With HSE, we obtain for F6InVZn in #149 (spins alternating (10-10) planes) a maximum atom-resolved spin moment of 1.875 μ_B.
With MS0, we obtain for Cl6FeTl in #148 a maximum atom-resolved spin moment of 3.990 μ_B.
Calculations on FeOCl (iron(III) oxychloride) in #13 with B1WC yield a maximum atom-resolved spin moment of 4.006 μ_B.
With HSE, we obtain for CrFeIr2 in #47 (+3% biaxial strain in the (001) plane) (remark: doubtful: the run may have ended in a false, metastable or unconverged electronic or spin state) a maximum atom-resolved spin moment of 3.497 μ_B.
Calculations on Sr2CrTaO6 in P4/mcc with LAK (remark: not the ground state) yield a maximum atom-resolved spin moment of 2.783 μ_B.
With HISS, we obtain for KMnCl3 (potassium manganese trichloride) in #221 (-2% biaxial strain in the (111) plane) a maximum atom-resolved spin moment of 4.595 μ_B, an E_strain of 3.995 meV per atom and a mean in-plane normal stress in the tension-positive convention of -1.277 GPa. Experimentally, unstrained KMnCl3 (orthorhombic, Pnma) has an ordered moment of 3.78 μB (for Mn, 1.4 K).
With r²SCAN, we obtain for CrLiTe2 in #164 (spins parallel) a maximum atom-resolved spin moment of 3.036 μ_B. Measurements on CrLiTe2 (P-3m1) find an ordered moment of 2.36 μB (for Cr, 4 K, neutron powder diffraction).
Calculations on MnNaO5P in #2 with TASK yield a maximum atom-resolved spin moment of 2.878 μ_B.